Calculated properties

Task: estimate the DFT-r2SCAN result for Sc3RhGaAl2SnGe (space group Pm).
Answer: a 6.780 Å, b-axis length 4.110 Å, length of lattice vector c 6.798 Å, ρ_calc 5.576 g cm⁻³ and average distance from each atom to its closest neighbor 2.665 Å

Task: estimate the DFT-PBEsol result for cadmium zinc sulfide (CdZnS2) (space group P3m1) ((0001) plane strained biaxially by +2%).
Answer: a 4.016 Å, length of lattice vector c 19.31 Å, ρ_calc 4.467 g cm⁻³, average distance from each atom to its closest neighbor 2.397 Å, shortest S–X distance (X in the first shell) 2.322 Å and longest S–X distance (X = first-shell neighbor) 2.525 Å

Q: What does DFT-r2SCAN give for cesium potassium nickel fluoride (Cs2KNiF6) (space group Fm-3m)?
A: The a is 8.910 Å, the ρ_calc is 4.485 g cm⁻³ and the average distance from each atom to its closest neighbor is 2.211 Å.
Experiment gives it a = 8.93 Å (powder).

Task: estimate the DFT-r2SCAN result for intermetallic CoAuSn (space group I4/mmm) (at a pressure of 6 GPa).
Answer: a 3.994 Å, length of lattice vector c 12.32 Å, ρ_calc 12.66 g cm⁻³, average distance from each atom to its closest neighbor 2.631 Å, shortest Au–X distance (X in the first shell) 2.625 Å and longest Au–X distance (X = first-shell neighbor) 2.825 Å

Q: What does DFT-r2SCAN give for GeSi3 (space group P-4m2)?
A: The a is 3.883 Å, the length of lattice vector c is 10.98 Å, the ρ_calc is 3.147 g cm⁻³ and the average distance from each atom to its closest neighbor is 2.372 Å.

Q: What does DFT-r2SCAN give for chromium cobalt nickel boride (Cr4CoNiB4) (space group Pmmm) ((100) plane strained biaxially by -1%)?
A: The a is 3.045 Å, the b-axis length is 4.306 Å, the length of lattice vector c is 6.521 Å, the ρ_calc is 7.163 g cm⁻³, the average distance from each atom to its closest neighbor is 1.965 Å and the shortest Co–X distance (X in the first shell) is 1.989 Å.

Q: What does r2SCAN+rVV10 give for tin selenide (Sn5Se6) (space group R-3m) ((0001) plane strained biaxially by +2%)?
A: The a is 4.190 Å, the length of lattice vector c is 58.65 Å, the ρ_calc is 5.962 g cm⁻³, the average distance from each atom to its closest neighbor is 2.850 Å, the shortest Sn–X distance (X in the first shell) is 2.786 Å and the longest Sn–X distance (X = first-shell neighbor) is 3.181 Å.

Task: estimate the r2SCAN+rVV10 result for Hf4ZrSe8Te2 (space group P3m1) (at a pressure of 2 GPa).
Answer: a 3.759 Å, length of lattice vector c 30.62 Å, ρ_calc 7.497 g cm⁻³, average distance from each atom to its closest neighbor 2.685 Å, shortest Hf–X distance (X in the first shell) 2.636 Å and longest Hf–X distance (X = first-shell neighbor) 2.859 Å

Task: estimate the DFT-PBEsol result for intermetallic FePt5 (space group P4/mmm) (parallel spins).
Answer: a 2.735 Å, length of lattice vector c 11.61 Å, ρ_calc 19.71 g cm⁻³ and average distance from each atom to its closest neighbor 2.678 Å

Q: What does DFT-r2SCAN give for intermetallic Y3Ir2AgIn3 (space group P-62m) (at a pressure of 2 GPa)?
A: The a is 7.621 Å, the length of lattice vector c is 3.820 Å, the ρ_calc is 9.535 g cm⁻³, the average distance from each atom to its closest neighbor is 2.864 Å, the shortest Y–X distance (X in the first shell) is 2.990 Å and the longest Y–X distance (X = first-shell neighbor) is 3.356 Å.

Q: What does DFT-PBEsol give for intermetallic EuCa6 (space group R-3) ((0001) plane strained biaxially by +1.2%)?
A: The a is 16.32 Å, the length of lattice vector c is 3.706 Å, the ρ_calc is 2.286 g cm⁻³, the average distance from each atom to its closest neighbor is 3.706 Å, the shortest Eu–X distance (X in the first shell) is 3.706 Å and the longest Eu–X distance (X = first-shell neighbor) is 3.767 Å.

Task: estimate the DFT-r2SCAN result for barium copper selenide (BaCu4Se3) (space group Cmcm) ((100) plane strained biaxially by +3%).
Answer: a 4.026 Å, b-axis length 15.53 Å, length of lattice vector c 10.65 Å, ρ_calc 6.266 g cm⁻³, average distance from each atom to its closest neighbor 2.536 Å and shortest Cu–X distance (X in the first shell) 2.387 Å

Q: What does DFT-r2SCAN give for Zr2Ti2S7Se (space group Cm) (at a pressure of 4 GPa)?
A: The a is 12.02 Å, the b-axis length is 7.250 Å, the length of lattice vector c is 6.878 Å, the ρ_calc is 3.905 g cm⁻³, the average distance from each atom to its closest neighbor is 2.446 Å and the Ti-site bond length averaged over the 6 nearest neighbours is 2.436 Å.

Task: estimate the DFT-r2SCAN result for Ti4Ru2NiAl9 (space group P4mm) (+3% uniaxial strain along [001]).
Answer: a 3.864 Å, length of lattice vector c 15.96 Å, ρ_calc 4.845 g cm⁻³, average distance from each atom to its closest neighbor 2.700 Å, shortest Ni–X distance (X in the first shell) 2.656 Å and longest Ni–X distance (X = first-shell neighbor) 2.733 Å

Task: estimate the DFT-r2SCAN result for sodium uranium oxide (Na2UO4) (space group Cmmm).
Answer: a 6.681 Å, b-axis length 9.694 Å, length of lattice vector c 3.491 Å, ρ_calc 5.111 g cm⁻³ and average distance from each atom to its closest neighbor 2.151 Å
Experiment gives it a density of 5.71 g/cm³ (orthorhombic).

Q: What does DFT-r2SCAN give for lanthanum iron selenide (LaFeSe3) (space group Pnma) (treated as non-magnetic)?
A: The a is 7.156 Å, the b-axis length is 9.383 Å, the length of lattice vector c is 6.468 Å, the ρ_calc is 6.601 g cm⁻³ and the average distance from each atom to its closest neighbor is 2.580 Å.

Q: What does DFT-HSE06 give for Na4MgSi2Se6 (space group C2)?
A: The a is 7.660 Å, the b-axis length is 11.85 Å, the length of lattice vector c is 7.069 Å, the ρ_calc is 3.491 g cm⁻³, the average distance from each atom to its closest neighbor is 2.523 Å and the conventional unit cell angle β is 106.7 degrees.
Measurements on Na4MgSi2Se6 (C2) find a density of 3.506 g/cm³ (monoclinic, from X-ray cell).

Q: What does DFT-r2SCAN give for 2H-InAs?
A: The a is 4.311 Å, the length of lattice vector c is 7.083 Å, the ρ_calc is 5.527 g cm⁻³, the average distance from each atom to its closest neighbor is 2.643 Å, the shortest As–X distance (X in the first shell) is 2.643 Å and the longest As–X distance (X = first-shell neighbor) is 2.652 Å.
In experiments on InAs (P63mc), a = 4.274 Å (wurtzite). In experiments on InAs (F-43m), the density is 5.7 g/cm³.

Task: estimate the DFT-PBEsol result for Ni7Ge (space group P-6m2) (+2.4% biaxial strain in the (0001) plane).
Answer: a 5.057 Å, length of lattice vector c 3.969 Å, ρ_calc 9.133 g cm⁻³, average distance from each atom to its closest neighbor 2.461 Å, shortest Ge–X distance (X in the first shell) 2.477 Å and longest Ge–X distance (X = first-shell neighbor) 2.529 Å

Task: estimate the DFT-HSE06 result for chalcopyrite CuGaS2 (uniaxial strain ∥ [110]: -3%).
Answer: a 5.279 Å, length of lattice vector c 10.70 Å, ρ_calc 4.399 g cm⁻³, average distance from each atom to its closest neighbor 2.286 Å, shortest S–X distance (X in the first shell) 2.280 Å and longest S–X distance (X = first-shell neighbor) 2.313 Å
When unstrained CuGaS2 (chalcopyrite, I-42d) is measured, a = 5.35 Å (300 K). When unstrained CuGaS2 (gallite, I-42d) is measured, the density is 4.35 g/cm³ (calculated from X-ray cell).

Q: What does DFT-HSE06 give for CuAl3P2Se2 (space group P-4m2)?
A: The a is 3.892 Å, the length of lattice vector c is 11.20 Å, the ρ_calc is 3.568 g cm⁻³ and the average distance from each atom to its closest neighbor is 2.389 Å.

Task: estimate the DFT-r2SCAN result for intermetallic V3Ag (space group Pm-3m) (at a pressure of 2.5 GPa).
Answer: a 3.836 Å, ρ_calc 7.666 g cm⁻³, average distance from each atom to its closest neighbor 2.713 Å, shortest V–X distance (X in the first shell) 2.713 Å, longest V–X distance (X = first-shell neighbor) 2.713 Å and change in cell volume -1.343 %

Q: What does DFT-HSE06 give for Mg3ZnPb2S4Se2 (space group P1) ((001) plane strained biaxially by -0.75%)?
A: The a is 6.405 Å, the b-axis length is 7.401 Å, the length of lattice vector c is 7.617 Å, the ρ_calc is 4.405 g cm⁻³, the average distance from each atom to its closest neighbor is 2.494 Å and the shortest Mg–X distance (X in the first shell) is 2.412 Å.

Task: estimate the r2SCAN+rVV10 result for WTa3Te8 (space group P-6m2) (at 4 GPa).
Answer: a 3.588 Å, length of lattice vector c 26.80 Å, ρ_calc 9.714 g cm⁻³, average distance from each atom to its closest neighbor 2.755 Å, shortest W–X distance (X in the first shell) 2.723 Å and longest W–X distance (X = first-shell neighbor) 2.723 Å